| Formula | Space group | Case | Method | Remark | Result | experimental value |
|---|---|---|---|---|---|---|
| trigonal Se | P3221 | under +1.6% of biaxial strain in the (0001) plane | HSEsol | - | theoretical maximum bandgap in the neighbourhood of the Fermi energy 1.248 eV; theoretical electronic gap between occupied and empty levels 1.248 eV | unstrained Se (hexagonal, P3121): band gap 1.74 eV (300 K) |
| coesite (SiO2) | - | Si-site Sn (site 2 of 2), 1 out of 8 | HSE06@PBE | - | theoretical maximum bandgap in the neighbourhood of the Fermi energy 5.649 eV; theoretical electronic gap between occupied and empty levels 5.649 eV | undoped SiO2 (hexagonal, P3121): band gap 8.9 eV (direct) |
| Pb3O4 | P42/mbc | - | HSE06@PBE | - | theoretical maximum bandgap in the neighbourhood of the Fermi energy 2.005 eV; theoretical electronic gap between occupied and empty levels 2.005 eV | band gap 2.1 eV (powder, optical) |
| Mg2Zn3O5 | R-3m | - | PBEsol+U | - | theoretical maximum bandgap in the neighbourhood of the Fermi energy 1.712 eV; theoretical electronic gap between occupied and empty levels 1.712 eV | Zn0.6Mg0.4O (alloy, wurtzite, P63mc): optical gap 4.35 eV (film, 298 K, direct-gap plot, excitonic edge, barrier layer, optical transmittance) |
| Ba2HgZnO4 | P4/mmm | under +2% of biaxial strain in the (001) plane (on the ordered crystal's own axes) | PBE | doubtful: the k-points may have missed a band edge, or a crossing of bands | theoretical maximum bandgap in the neighbourhood of the Fermi energy 0.504 eV | - |
| ZnSiN2 | R3m | neutral O interstitial, supercell size: 28 atoms | r2SCAN | - | theoretical maximum bandgap in the neighbourhood of the Fermi energy 1.954 eV; theoretical electronic gap between occupied and empty levels 0.000 eV | - |
| GeSi5 | P3m1 | - | HSE06@PBE | - | theoretical maximum bandgap in the neighbourhood of the Fermi energy 0.936 eV; theoretical electronic gap between occupied and empty levels 0.936 eV | - |
| alpha-MoTe2 | - | neutral O interstitial, supercell size: 24 atoms | HSE06@PBE | - | theoretical maximum bandgap in the neighbourhood of the Fermi energy 0.873 eV; theoretical electronic gap between occupied and empty levels 0.873 eV | undoped MoTe2 (2H, P63/mmc): band gap 0.88 eV (300 K, infrared measurement at ambient conditions) |
| W3MoS3Se5 | P3m1 | neutral Se vacancy (site 5 of 5), 36-atom cell | PBE+D3(BJ) | - | theoretical maximum bandgap in the neighbourhood of the Fermi energy 0.276 eV; theoretical electronic gap between occupied and empty levels 0.110 eV | - |
| InScYN3 | Imm2 | In-site Zn, 1 out of 5 | PBE | - | theoretical maximum bandgap in the neighbourhood of the Fermi energy 1.236 eV; theoretical electronic gap between occupied and empty levels 0.000 eV | - |
| rock salt PbSe | - | Pb-site Bi, dopant: Bi, 12.5% | HSE06 | - | theoretical maximum bandgap in the neighbourhood of the Fermi energy 0.450 eV; theoretical electronic gap between occupied and empty levels 0.000 eV | undoped PbSe (Fm-3m): band gap 0.28 eV (300 K, direct) |
| AlScO3 | R3c | Sc-site Zr, dopant: Zr, 12.5% | r2SCAN | - | theoretical maximum bandgap in the neighbourhood of the Fermi energy 5.028 eV; theoretical electronic gap between occupied and empty levels 0.000 eV | - |
| K3CsBr4 | Im-3m | Br-site Se, dopant: Se, 25% | HSEsol | - | theoretical maximum bandgap in the neighbourhood of the Fermi energy 2.198 eV; theoretical electronic gap between occupied and empty levels 0.792 eV; total magnetic moment per cell 1 Bohr magnetons; maximum local spin moment 0.513 Bohr magnetons | - |
| BN | - | C substituting for N in a sheet, 1 in 16 | PBE0+D4 | - | theoretical maximum bandgap in the neighbourhood of the Fermi energy 3.092 eV; theoretical electronic gap between occupied and empty levels 2.776 eV; total magnetic moment per cell 1 Bohr magnetons; maximum local spin moment 0.239 Bohr magnetons | - |
| MgZnO2 | Cm | neutral Zn vacancy (site 1 of 4), 32-atom cell | HSE06 | - | theoretical maximum bandgap in the neighbourhood of the Fermi energy 2.240 eV; theoretical electronic gap between occupied and empty levels 0.774 eV; total magnetic moment per cell 2 Bohr magnetons; maximum local spin moment 0.543 Bohr magnetons | Mg0.5Zn0.5O (alloy): band gap 4.5 eV (film, metastable solid solution) |
| ilmenite-type ZnGeO3 | R-3 | - | PBEsol+U | - | theoretical maximum bandgap in the neighbourhood of the Fermi energy 2.068 eV; theoretical electronic gap between occupied and empty levels 2.068 eV | - |